{"compound": "LiAsSe2", "space_group": "Cc", "experiment": "optical gap 1.06 eV (at an unstated temperature)", "method": "HSE06", "computed band gap [eV]": 1.12}
{"compound": "GeP", "space_group": "P6₃/mmc", "experiment": "GeP (C2/m): band gap 0.9 eV", "method": "HSE06", "computed band gap [eV]": 0.45}
{"compound": "InCuSr₂O₃S", "space_group": "P4/nmm", "experiment": "band gap 2.29 eV (powder, diffuse reflectance)", "method": "HSE06", "computed band gap [eV]": 2.01}
{"compound": "Ba₂GeP₂", "space_group": "P2₁/c", "method": "r²SCAN+rVV10", "computed band gap [eV]": 0.67}
{"compound": "LaBaTlBr₆", "space_group": "P6̄", "method": "HSE06", "computed band gap [eV]": 4.61}
{"compound": "NaBiMo2O8", "space_group": "I-4", "method": "HSE06", "computed band gap [eV]": 3.58}
{"compound": "lithium niobate-type ZnGeO₃", "method": "HSE06", "computed band gap [eV]": 3.68}
{"compound": "AlReSi", "space_group": "C2/m", "method": "HSE06", "computed band gap [eV]": 0.54}
{"compound": "CdRbSb", "space_group": "P6̄m2", "method": "HSE06", "computed band gap [eV]": 0.62}
{"compound": "Cs3YF6", "space_group": "I4/mmm", "method": "r²SCAN+rVV10", "computed band gap [eV]": 5.96}
{"compound": "NdTlTe₂", "space_group": "R3̄m", "method": "r²SCAN+rVV10", "remark": "4f levels left out", "computed band gap [eV]": 0.74}
{"compound": "MoMgK₄N₄", "space_group": "I222", "method": "PBEsol", "computed band gap [eV]": 2.03}
{"compound": "cubic SnCsCl₃", "space_group": "Pm3̄m", "experiment": "optical gap 2.83 eV (at room temperature, by diffuse reflectance, on a powder)", "method": "HSE06", "computed band gap [eV]": 1.14}
{"compound": "Ga₂SiAs₂", "space_group": "Imm2", "method": "DD-r²SCANH with spin-orbit coupling", "computed band gap [eV]": 1.53}
{"compound": "AlSeBr", "space_group": "Pnma", "method": "HSE06", "computed band gap [eV]": 4.06}
{"compound": "Sr₃As₁₁P₃", "space_group": "P2₁", "method": "HSE06", "computed band gap [eV]": 1.79}
{"compound": "Rb₂Ge₂Se₅", "space_group": "Cmcm", "method": "HSE06", "computed band gap [eV]": 2.95}
{"compound": "AlMgTe₂I", "space_group": "P3m1", "method": "HSE06", "computed band gap [eV]": 2.00}
{"compound": "Mg6GeN2S", "space_group": "P4/mmm", "method": "HSE06", "computed band gap [eV]": 0.46}
{"compound": "tetragonal ZnF₂", "experiment": "band gap 7.0 eV", "method": "HSE06", "computed band gap [eV]": 6.19}
{"compound": "CrGaCoS₄", "space_group": "P3m1", "method": "HSE06", "computed band gap [eV]": 0.40}
{"compound": "K3SBr", "space_group": "Pm-3m", "method": "r²SCAN+rVV10", "computed band gap [eV]": 2.04}
{"compound": "SnLiN", "space_group": "P6₃mc", "method": "HSE06", "computed band gap [eV]": 1.49}
{"compound": "Pd₃Mg₂Li₃Ge₃", "space_group": "P3m1", "method": "PBEsol", "computed band gap [eV]": 0.00}